Relaxed structures from a DFT study of Ag on Zn's site in ZnTe (F-43m)

They can include metastable forms and reference structures, such as a clean host or a free molecule. Learned potentials proposed many of the starting structures, and made any amorphous part.

A periodic cell (1 Ag, 27 Te and 26 Zn atoms, charge -1), relaxed in HSE06:
54
Lattice="9.1221 0 -9.1221 0 9.1221 -9.1221 9.1221 9.1221 0" pbc="T T T"
Zn 12.156 12.16 -18.212
Zn 15.212 15.215 -18.21
Te 10.684 10.684 -16.675
Te 13.681 13.679 -16.725
Te 16.693 16.687 -16.691
Zn 12.158 9.154 -15.208
Zn 9.147 12.162 -15.208
Zn 15.199 12.17 -15.197
Zn 12.166 15.204 -15.2
Zn 18.214 15.216 -15.208
Zn 15.211 18.213 -15.211
Te 10.644 7.595 -13.697
Te 7.593 10.638 -13.697
Te 13.683 10.635 -13.683
Te 10.643 13.677 -13.686
Te 16.724 13.679 -13.681
Te 13.682 16.719 -13.682
Zn 6.081 6.082 -12.163
Zn 12.157 6.091 -12.155
Zn 9.122 9.128 -12.177
Zn 15.209 9.15 -12.156
Zn 6.088 12.164 -12.158
Zn 12.169 12.169 -12.166
Zn 18.216 12.16 -12.155
Zn 9.156 15.212 -12.154
Zn 12.157 18.215 -12.152
Te 16.682 10.679 -10.688
Te 10.672 16.687 -10.676
Te 10.645 4.543 -10.644
Te 7.602 7.603 -10.637
Te 13.694 7.592 -10.643
Te 4.549 10.643 -10.649
Te 10.638 10.635 -10.638
Te 7.598 13.693 -10.643
Te 13.684 13.681 -10.641
Zn 15.209 12.158 -9.154
Zn 12.156 15.217 -9.152
Ag 9.126 0.035 -9.118
Zn 9.122 6.071 -9.121
Zn 6.065 9.129 -9.119
Zn 12.18 9.128 -9.12
Zn 9.124 12.185 -9.119
Te 7.595 4.543 -7.603
Te 4.55 7.59 -7.598
Te 10.639 7.601 -7.606
Te 7.606 10.635 -7.604
Te 13.696 10.642 -7.595
Te 10.648 13.695 -7.597
Zn 6.091 6.091 -6.084
Zn 9.124 9.127 -6.063
Zn 12.158 12.163 -6.083
Te 4.56 4.559 -4.561
Te 7.602 7.594 -4.546
Te 10.648 10.639 -4.545

A periodic cell (1 Ag, 27 Te and 26 Zn atoms, charge +1, net moment 2 μB), relaxed in HSE06:
54
Lattice="9.1221 0 -9.1221 0 9.1221 -9.1221 9.1221 9.1221 0" pbc="T T T"
Te 10.71 10.662 -16.655
Te 13.683 13.678 -16.713
Te 16.647 16.665 -16.658
Zn 9.146 6.09 -15.185
Zn 12.187 9.127 -15.178
Te 10.647 7.6 -13.67
Te 7.606 10.64 -13.675
Te 13.684 10.657 -13.681
Te 10.652 13.678 -13.682
Te 16.714 13.678 -13.682
Te 13.682 16.7 -13.683
Zn 9.125 9.13 -12.156
Zn 12.154 12.164 -12.157
Zn 6.095 6.097 -12.148
Te 16.647 10.661 -10.721
Te 13.683 13.677 -10.653
Te 10.707 16.665 -10.72
Te 10.639 4.555 -10.635
Te 7.607 7.603 -10.637
Te 13.67 7.595 -10.645
Te 4.569 10.639 -10.636
Te 10.639 10.64 -10.639
Te 7.603 13.676 -10.641
Ag 9.124 0.01 -9.119
Zn 6.077 3.051 -9.1
Zn 12.168 3.05 -9.123
Zn 3.056 6.091 -9.093
Zn 9.123 6.091 -9.12
Zn 6.088 9.13 -9.117
Zn 12.156 9.126 -9.125
Zn 9.122 12.168 -9.121
Te 7.609 4.554 -7.603
Te 4.574 7.6 -7.596
Te 10.639 7.6 -7.604
Te 7.605 10.64 -7.602
Te 13.671 10.635 -7.605
Te 10.639 13.678 -7.603
Zn 6.062 0.038 -6.055
Zn 9.123 3.049 -6.075
Zn 3.044 3.055 -6.077
Zn 6.081 6.079 -6.079
Zn 12.152 6.091 -6.092
Zn 9.119 9.126 -6.085
Zn 6.088 12.165 -6.088
Te 4.561 4.553 -4.56
Te 7.599 7.594 -4.572
Te 10.639 10.637 -4.571
Zn 3.067 0.039 -3.06
Zn 9.105 6.08 -3.059
Zn 6.051 9.113 -3.071
Zn 0.018 3.052 -3.044
Zn 6.082 3.052 -3.039
Zn 3.042 6.079 -3.041
Zn 6.065 6.082 -0.02

A periodic cell (ZnTe), relaxed in DD-RSH-CAM:
{"group": "Cm", "cell": {"a": 7.448, "b": 4.3, "c": 4.3, "beta": 125.26}, "sites": [["Te", "2a", 0.2507, 0.5, 0.2509], ["Zn", "2a", 0.4993, 0.5, 0.9991]]}

A periodic cell (1 Ag, 27 Te and 26 Zn atoms, charge +1), relaxed in DD-RSH-CAM:
54
Lattice="9.1221 0 -9.1221 0 9.1221 -9.1221 9.1221 9.1221 0" pbc="T T T"
Te 10.678 10.655 -16.683
Te 13.677 13.678 -16.71
Te 16.684 16.611 -16.682
Zn 12.165 9.143 -15.199
Zn 15.197 12.164 -15.199
Te 10.653 7.583 -13.681
Te 7.619 10.629 -13.689
Te 13.682 10.631 -13.684
Te 10.657 13.679 -13.689
Te 16.705 13.679 -13.681
Te 13.681 16.73 -13.685
Zn 9.099 3.065 -12.157
Zn 6.087 6.109 -12.156
Zn 9.135 9.121 -12.165
Zn 15.201 9.144 -12.167
Zn 6.077 12.15 -12.167
Zn 12.167 12.163 -12.17
Te 13.685 7.586 -10.652
Te 16.685 10.655 -10.685
Te 13.686 13.678 -10.66
Te 10.681 16.611 -10.686
Te 10.639 4.546 -10.64
Te 7.608 7.603 -10.637
Te 4.553 10.628 -10.626
Te 10.647 10.633 -10.647
Te 7.597 13.649 -10.647
Zn 6.089 3.062 -9.144
Zn 12.155 3.058 -9.101
Zn 3.056 6.067 -9.104
Zn 9.122 6.085 -9.122
Zn 6.077 9.12 -9.11
Zn 12.168 9.121 -9.134
Zn 9.123 12.155 -9.122
Ag 9.122 18.226 -9.123
Te 7.604 4.546 -7.604
Te 4.56 7.584 -7.592
Te 10.635 7.605 -7.609
Te 7.596 10.633 -7.598
Te 13.691 10.63 -7.62
Te 10.647 13.649 -7.598
Zn 6.103 0.029 -6.101
Zn 3.047 3.029 -6.075
Zn 9.144 3.061 -6.087
Zn 0.019 6.066 -6.062
Zn 6.081 6.079 -6.08
Zn 12.155 6.106 -6.089
Zn 9.11 9.122 -6.078
Te 4.562 4.535 -4.561
Te 7.591 7.586 -4.562
Te 10.623 10.631 -4.555
Zn 9.103 6.064 -3.06
Zn 3.018 0.03 -3.021
Zn 3.044 6.079 -3.039
Zn 6.066 6.065 -0.019

A periodic cell (1 Ag, 27 Te and 26 Zn atoms, net moment 1 μB), relaxed in DD-RSH-CAM:
54
Lattice="9.1221 0 -9.1221 0 9.1221 -9.1221 9.1221 9.1221 0" pbc="T T T"
Zn 12.156 12.18 -18.216
Te 10.685 10.675 -16.676
Te 13.689 13.69 -16.717
Te 16.696 16.653 -16.684
Zn 9.133 6.083 -15.184
Zn 12.167 9.153 -15.196
Zn 9.147 12.18 -15.206
Zn 15.202 12.169 -15.194
Te 10.654 7.602 -13.681
Te 7.613 10.648 -13.685
Te 13.691 10.637 -13.675
Te 10.65 13.689 -13.676
Te 16.72 13.687 -13.678
Te 13.685 16.735 -13.679
Zn 6.089 6.098 -12.152
Zn 12.166 6.092 -12.153
Zn 9.131 9.129 -12.164
Zn 15.214 9.153 -12.153
Zn 12.172 12.168 -12.163
Zn 9.103 3.058 -12.147
Te 16.695 10.67 -10.673
Te 10.679 16.652 -10.67
Te 10.647 4.555 -10.638
Te 7.608 7.61 -10.633
Te 13.693 7.603 -10.645
Te 4.556 10.648 -10.627
Te 10.646 10.643 -10.639
Te 7.602 13.678 -10.641
Te 13.686 13.686 -10.642
Ag 9.133 0.021 -9.11
Zn 6.097 3.056 -9.139
Zn 3.056 6.084 -9.107
Zn 9.126 6.083 -9.117
Zn 15.2 6.085 -9.124
Zn 6.077 9.129 -9.111
Zn 12.174 9.129 -9.122
Zn 9.126 12.171 -9.116
Te 7.603 4.555 -7.596
Te 4.56 7.603 -7.587
Te 10.641 7.61 -7.602
Te 7.603 10.642 -7.596
Te 13.694 10.647 -7.607
Te 10.649 13.677 -7.593
Zn 6.101 0.03 -6.091
Zn 3.048 3.044 -6.073
Zn 6.09 6.093 -6.077
Zn 12.162 6.095 -6.082
Zn 9.12 9.128 -6.069
Te 4.565 4.56 -4.556
Te 7.599 7.602 -4.55
Te 10.636 10.647 -4.549
Zn 3.028 0.031 -3.019
Zn 6.082 3.045 -3.037
Zn 9.121 6.083 -3.045

A periodic cell (1 Ag, 27 Te and 26 Zn atoms, charge -1), relaxed in DD-RSH-CAM:
54
Lattice="9.1221 0 -9.1221 0 9.1221 -9.1221 9.1221 9.1221 0" pbc="T T T"
Zn 12.154 12.158 -18.215
Zn 15.214 15.216 -18.213
Te 10.682 10.682 -16.677
Te 13.681 13.679 -16.727
Te 16.697 16.69 -16.695
Zn 12.157 9.15 -15.209
Zn 9.144 12.159 -15.21
Zn 15.199 12.169 -15.197
Zn 12.166 15.202 -15.2
Zn 18.217 15.217 -15.21
Zn 15.212 18.214 -15.214
Te 10.645 7.595 -13.695
Te 7.592 10.639 -13.697
Te 13.683 10.633 -13.682
Te 10.64 13.677 -13.686
Te 16.727 13.679 -13.681
Te 13.682 16.722 -13.682
Zn 12.158 6.09 -12.156
Zn 9.121 9.128 -12.177
Zn 15.21 9.146 -12.155
Zn 6.087 12.164 -12.158
Zn 12.169 12.169 -12.166
Zn 18.219 12.157 -12.154
Zn 9.153 15.213 -12.152
Zn 15.202 15.203 -12.164
Zn 12.155 18.216 -12.15
Te 16.683 10.676 -10.686
Te 10.669 16.69 -10.672
Te 10.645 4.545 -10.645
Te 7.602 7.604 -10.638
Te 13.694 7.592 -10.643
Te 4.549 10.645 -10.65
Te 10.638 10.636 -10.638
Te 7.597 13.693 -10.644
Te 13.683 13.681 -10.638
Zn 15.211 12.156 -9.152
Ag 9.126 0.036 -9.118
Zn 9.122 6.071 -9.121
Zn 6.065 9.129 -9.119
Zn 12.179 9.127 -9.12
Zn 9.124 12.185 -9.119
Zn 12.155 15.218 -9.149
Te 7.594 4.545 -7.602
Te 4.551 7.591 -7.598
Te 10.639 7.602 -7.605
Te 7.607 10.636 -7.604
Te 13.695 10.643 -7.595
Te 10.648 13.695 -7.597
Zn 6.09 6.09 -6.084
Zn 9.124 9.127 -6.062
Zn 12.159 12.163 -6.083
Te 4.56 4.56 -4.561
Te 7.602 7.593 -4.547
Te 10.649 10.64 -4.546

A periodic cell (1 Ag, 27 Te and 26 Zn atoms, charge +1, net moment 2 μB), relaxed in DD-RSH-CAM:
54
Lattice="9.1221 0 -9.1221 0 9.1221 -9.1221 9.1221 9.1221 0" pbc="T T T"
Te 10.707 10.659 -16.658
Te 13.683 13.679 -16.714
Te 16.649 16.665 -16.659
Zn 12.187 9.124 -15.178
Te 10.648 7.601 -13.668
Te 7.608 10.642 -13.673
Te 13.684 10.659 -13.681
Te 10.651 13.679 -13.682
Te 16.714 13.679 -13.682
Te 13.682 16.7 -13.683
Zn 9.125 9.13 -12.156
Zn 12.152 12.162 -12.156
Zn 6.097 6.098 -12.146
Te 16.648 10.66 -10.719
Te 13.683 13.678 -10.652
Te 10.707 16.666 -10.718
Te 10.639 4.557 -10.635
Te 7.608 7.605 -10.636
Te 13.668 7.596 -10.645
Te 4.571 10.641 -10.635
Te 10.639 10.64 -10.638
Te 7.604 13.675 -10.64
Ag 9.123 0.009 -9.12
Zn 6.079 3.05 -9.097
Zn 3.056 6.09 -9.088
Zn 9.122 6.092 -9.12
Zn 6.088 9.129 -9.117
Zn 12.155 9.125 -9.125
Zn 9.122 12.166 -9.121
Te 7.609 4.557 -7.603
Te 4.576 7.601 -7.595
Te 10.638 7.602 -7.604
Te 7.606 10.64 -7.603
Te 13.669 10.636 -7.606
Te 10.639 13.677 -7.603
Zn 6.062 0.042 -6.055
Zn 9.121 3.048 -6.077
Zn 3.043 3.054 -6.077
Zn 0.028 6.089 -6.062
Zn 6.081 6.077 -6.079
Zn 12.15 6.091 -6.093
Zn 9.119 9.125 -6.086
Zn 6.09 12.164 -6.089
Te 4.561 4.553 -4.56
Te 7.598 7.595 -4.574
Te 10.638 10.638 -4.573
Zn 3.067 0.043 -3.06
Zn 9.101 6.079 -3.059
Zn 6.05 9.109 -3.072
Zn 0.021 3.051 -3.043
Zn 6.082 3.052 -3.039
Zn 3.042 6.077 -3.041
Zn 3.044 3.049 -0.003
Zn 6.064 6.081 -0.024
